Simulation summary

1. manganese(II) oxide (MnO) (Pa-3): r2SCAN+U largest atomic magnetic moment 3.95 μ_B, saturation magnetisation μ_0M_s 0.00 T, energy advantage of parallel spin alignment over the best alternative arrangement -199 meV per magnetic atom; vs experiment: MnO (Fm-3m): ordered moment = 5 μB (for Mn, neutron diffraction)
2. wurtzite-derived manganese germanium nitride: r2SCAN largest atomic magnetic moment 3.86 μ_B, saturation magnetisation μ_0M_s 0.00 T, energy advantage of parallel spin alignment over the best alternative arrangement -224 meV per magnetic atom; vs experiment: ordered moment = 3.5 μB (for Mn, 298 K)
3. PbNbS3 (Pc): r2SCAN largest atomic magnetic moment 0.37 μ_B, saturation magnetisation μ_0M_s 0.00 T, spin polarization ratio at the Fermi energy (absolute value) 0.0 %, energy advantage of parallel spin alignment over the best alternative arrangement -14 meV per magnetic atom
4. Ga2CrS2Cl2 (Cm): r2SCAN largest atomic magnetic moment 3.43 μ_B, saturation magnetisation μ_0M_s 0.00 T, energy advantage of parallel spin alignment over the best alternative arrangement -33 meV per magnetic atom
5. potassium manganate (K2MnO4) (C2/m): r2SCAN+U+rVV10 largest atomic magnetic moment 0.82 μ_B, saturation magnetisation μ_0M_s 0.00 T, energy advantage of parallel spin alignment over the best alternative arrangement -1 meV per magnetic atom
6. Fe4CoB2P (I4/mcm): r2SCAN largest atomic magnetic moment 2.12 μ_B, saturation magnetisation μ_0M_s 1.44 T, spin polarization ratio at the Fermi energy (absolute value) 54 %, energy advantage of parallel spin alignment over the best alternative arrangement 6 meV per magnetic atom; vs experiment: Fe4CoB2P (alloy, tetragonal Cr5B3 type, I4/mcm): saturation moment per atom = 0.8387 μB (5 K, SQUID magnetometry)
7. CsCrF3 (C2/c): r2SCAN+U+rVV10 largest atomic magnetic moment 3.03 μ_B, saturation magnetisation μ_0M_s 0.00 T, energy advantage of parallel spin alignment over the best alternative arrangement -43 meV per magnetic atom
8. AgP2O6 (P21/c): r2SCAN largest atomic magnetic moment 0.53 μ_B, saturation magnetisation μ_0M_s 0.09 T, energy advantage of parallel spin alignment over the best alternative arrangement 0.0 meV per magnetic atom
9. YbScIr4 (F-43m): r2SCAN largest atomic magnetic moment 0.18 μ_B, saturation magnetisation μ_0M_s 0.04 T, spin polarization ratio at the Fermi energy (absolute value) 34 %, energy advantage of parallel spin alignment over the best alternative arrangement 1 meV per magnetic atom
10. Ni3Bi (I4/mmm): r2SCAN largest atomic magnetic moment 1.01 μ_B, saturation magnetisation μ_0M_s 0.00 T, spin polarization ratio at the Fermi energy (absolute value) 0.0 %, energy advantage of parallel spin alignment over the best alternative arrangement -2 meV per magnetic atom
11. Rb2Cr3F9 (P1): r2SCAN+U (remark: the magnetic order is undecided) largest atomic magnetic moment 3.06 μ_B, saturation magnetisation μ_0M_s 0.62 T, energy advantage of parallel spin alignment over the best alternative arrangement 1 meV per magnetic atom
12. V2F5 (C2/c): r2SCAN+U largest atomic magnetic moment 2.19 μ_B, saturation magnetisation μ_0M_s 0.66 T, energy advantage of parallel spin alignment over the best alternative arrangement 3 meV per magnetic atom